First-principles data

When pyrochlore Ti$_2$Lu$_2$O$_7$ (at 1.5 GPa) is calculated with HSEsol, the calculated smallest direct gap is 4.305 eV.
When AlRu$_2$Si (space group Fm-3m) (+1% uniaxial strain along [110]) is calculated with PBEsol (remark: without LO-TO splitting), the highest zone-center phonon is 359 cm-1.
When BaPdO3 (space group P63/mmc) is calculated with LAK, the energy relative to the P63mc structure is 11.29 meV/atom.
We ran PBEsol+D3 on Na$_4$H$_2$O$_2$BrCl (space group Pm) and found that its volume is 15.3 Å³/atom.
When Ca4I5Cl3 (space group Cm) is calculated with HSE06+D3(BJ), the hole mass (harmonic mean over directions) is 0.874 m_e, the shear modulus (Hill average) is 7.80 GPa, the Young's modulus (Hill average) is 20.24 GPa, the highest zone-centre vibration of the computed cell is 258.8 cm⁻¹, the energy of mixing from CaI2 and CaCl2 in the R-3m structure is 18.16 meV/atom and the Poisson's ratio (Hill average) is 0.297.
When Au$_2$InSb (space group Pm) (+1.5% uniaxial strain along [010]) is calculated with r²SCAN, the calculated band gap is 0.00 eV.
When AgSbF$_6$ (space group R-3) is calculated with PBEsol, the density is 4.030 g/cm³, the mean distance to the nearest neighbour is 1.977 Å, the lattice constant a is 5.693 Å, the lattice constant c is 15.13 Å and the mean distance from the Ag site to its 6 nearest neighbours is 2.417 Å. Experimentally, AgSbF6 (KSbF6 type, cubic, Ia-3) has a density of 4.75 g/cm³ (pycnometry).
When MnGa2S2Se2 (space group P1) is calculated with M08-HX, the largest spin moment on one atom is 4.505 μB.
When YMg$_3$ (space group Pm-3m) is calculated with PBEsol (remark: without LO-TO splitting), the highest zone-center phonon is 228 cm-1.
We ran r²SCAN on Bi$_2$GeO$_5$ (space group Cmc2$_1$) (+0.75% biaxial strain in the (100) plane) and found that its lattice constant a is 15.64 Å, its lattice constant b is 5.561 Å, its lattice constant c is 5.442 Å, its density is 8.009 g/cm³, its mean distance to the nearest neighbour is 1.954 Å and its shortest distance from Ge to its first shell of neighbours is 1.731 Å. Measurements on Bi2GeO5 (Cmc21) find a = 15.667, b = 5.493, c = 5.376 Å (diffraction, on the paper's own axes).
We ran PET-OMat-S (machine-learned potential) on MoWNbO$_9$ (space group P3m1) and found that its lowest optical phonon at the zone centre (negative if imaginary) is 116.2 cm⁻¹.
When In$_3$Hf$_2$Zn (space group P2/m) is calculated with optPBE-vdW, the volume is 21.0 Å³/atom.